fcc Ir [Fm-3m], (001) surface, 11.5 Å film by r²SCAN => work function Φ 5.64 eV; vs experiment: work function = 5.67 eV (fcc, single crystal, (001) face)
Cd4S3Te [Pmm2] by PET-OMat-S (machine-learned potential) => mean atomic volume 28.4 Å³/atom
RuGe [Pm-3m], (110) surface, 17.0 Å film by r²SCAN => work function Φ 4.83 eV
MoPt2, (001) slab, about 12 Å thick, with Ni for the outermost Pt by PBEsol => work function Φ 5.14 eV
trigonal In2GaN3 [P3m1], neutral H interstitial (H_i), 36-atom cell, from the pure elements by SevenNet-0 (machine-learned potential) => E_f 0.27 eV
rhombohedral Sc3AlN4 [R-3m], neutral vacant N site (VN) (next to 3 Al and 3 Sc), 32-atom cell by r²SCAN => theoretical maximum bandgap in the neighbourhood of the Fermi energy 0.415 eV, theoretical E_LUMO − E_HOMO 0.000 eV
orthorhombic Ga3PAs2 [Imm2], neutral antisite P on the Ga sublattice (PGa) (next to 3 As and 1 P), 30-atom cell by PBEsol => average outward displacement of the defect's nearest neighbors 0.048 Å, max. displacement of host atoms 0.084 Å
Mg3ZnSn2O8 [Pm] by rigid-ion Morse (force field) => G_Hill 56.73 GPa, Hill-averaged Young's modulus 149.9 GPa, highest Γ-point phonon frequency of the simulation cell 795.9 1/cm, mixing enthalpy with respect to Pbam Mg2SnO4 and Pbam Zn2SnO4 2.203 meV/atom, ν (Hill average) 0.322, polycrystalline longitudinal elastic wave velocity v_l 6.334 km s⁻¹
orthorhombic Ta3Nb3Sn2 [Pmm2] by PBE (remark: doubtful) => density of states within about 0.4 eV of the Fermi energy 0.953 states/eV per atom
rhombohedral CuCrS2 [R3m] by HSE06 => highest spin moment of any atom 3.113 μ_B; vs experiment: ordered moment = 2.37 μB (for Cr, by neutron diffraction)
W2Ga5 [P4/mbm] by PBEsol => mean atomic volume 15.9 Å³/atom
InBP2 [R3m], (11-20) surface, 5.4 Å film by LDA => average nearest-neighbor distance 2.058 Å, slab thickness between the outermost nuclei 4.295 Å, minimum atomic pair distance r_min 1.892 Å
hexagonal TiSSe [P6_3mc] by PBE+D3(BJ) (remark: doubtful) => density of states within about 0.2 eV of the Fermi energy 0.234 states/eV per atom
tetragonal Sc2O2Se [I4/mmm], neutral vacant Sc site (VSc), 45-atom cell by PBE => average outward displacement of the defect's nearest neighbors 0.131 Å, max. displacement of host atoms 0.218 Å
orthorhombic FeCoB [Ima2], neutral antisite Co on the Fe sublattice (CoFe), under +1.5% of biaxial strain in the (001) plane ({100} on the underlying tetragonal axes), 24-atom cell, from the pure elements by PBEsol => E_f 0.22 eV
InGaSe2 [P63mc] by r2SCAN+D4 => lowest optical-branch frequency at the BZ center (negative for an imaginary mode) 16.33 1/cm
trigonal Si2CGe [P3m1], Bi on the Ge site (BiGe), 1 in 9 by PBE (remark: doubtful: it includes the strain energy of another functional's geometry) => substitutional energy 2.88 eV
monoclinic In3Al2AsSb4 [Cm], neutral antisite In on the Al sublattice (InAl) (next to 4 Sb), 30-atom cell, from the pure elements by PET-OMAD-S (machine-learned potential) => E_f 0.14 eV
tetragonal Sr2TiTaO6 [P4/mmm], neutral Ta self-interstitial (Ta_i), 30-atom cell, from the pure elements by PBE => E_f 8.12 eV
trigonal Al2GaP2As(11-20) surface [P3m1], 3.9 Å film by PBEsol+D3(BJ) (remark: doubtful: it includes the strain energy of another functional's geometry) => surface energy σ 0.99 J m-2
SnGe2S2Se3Te, 2D form by PBE (remark: doubtful) => density of states within about 0.4 eV of the Fermi energy 0.244 states/eV per atom
WMoS4 [Pmmn], sheet, 2 layers by PBE+D3(BJ) (remark: doubtful) => m_e* 0.81 m_e
triclinic Re3Te2Se2Br [P-1] by PET-OMat-S+D3(BJ) (machine-learned potential) => incompressibility 33 GPa
monoclinic WIrO4 [P2_1/c] by PBEsol => cell parameter a 5.569 Å, unit-cell edge length b 4.618 Å, unit-cell parameter c 5.605 Å, ρ 10.98 g/cc, average nearest-neighbor distance 1.964 Å, lattice parameter β (conventional cell) 112.7 °